Computed values

orthorhombic HgZnF₄ (Cmmm) by SevenNet-0 (machine-learned potential) -> B_0 85 GPa
orthorhombic CuCdZn₂O₄ (Amm2) by WC -> magnetization M 0.0 μ_B/atom
BiInAsSb (R3m) by WC -> N(E) within ~0.2 eV of E_F 0.574 states/eV per atom
ScTaFeCo (P4mm) by DFT (PBEsol) -> magnetization M 0.2 μ_B/atom
trigonal WMoN₂ (P3m1) by PET-OMAD-S (machine-learned potential) -> c44 55.25 GPa
wurtzite AlSb (P6₃mc) by DFT (PBE) -> lattice parameter a 4.395 Å, cell length c 7.232 Å, mass density 4.084 g/cm³, mean nearest-neighbour (NN) spacing 2.696 Å, minimum distance from Sb to its nearest neighbors 2.696 Å, longest Sb–neighbour distance in the first coordination sphere 2.706 Å; vs experiment: AlSb (F-43m): density = 4.18 g/cm³ (solid at its melting point)
cubic TiSiO₄ (F4̄3m) by rigid-ion Morse (force field) -> B_0 109 GPa
VSe₂, two-dimensional structure, biaxially strained in plane by +2% by HSE06 hybrid DFT (remark: doubtful: the run may have ended in a false, metastable or unconverged electronic or spin state) -> largest single-site spin moment (m_max) 1.321 Bohr magnetons
rhombohedral Cr2S3 (R-3) by DFT (PBE) (remark: not the ground state) -> mass density 3.763 g/cm³, mean nearest-neighbour (NN) spacing 2.389 Å, lattice parameter a 6.022 Å, cell length c 16.87 Å, ⟨d_NN⟩ (S site, 4-fold coordination) 2.410 Å; vs experiment: density = 3.77 g/cm³ (rhombohedral), a = 5.939, c = 16.65 Å (rhombohedral)
cubic SrO₂ (Fm3̄m), at a pressure of 4 GPa by DFT (PBEsol) -> V/N 15 Å3/atom; vs experiment: SrO2 (I4/mmm) at ambient pressure: volume = 13.76 Å³/atom (diffraction)
Sr2MnReO6 (Fm-3m) by rSCAN (remark: doubtful: it includes the strain energy of another functional's geometry) -> E_form -2.5 eV/atom
FeCoNiAl (P4mm) by DFT (PBEsol) -> lattice parameter a 2.866 Å, cell length c 5.514 Å, mass density 7.348 g/cm³, mean nearest-neighbour (NN) spacing 2.431 Å, minimum distance from Ni to its nearest neighbors 2.457 Å, longest Ni–neighbour distance in the first coordination sphere 2.866 Å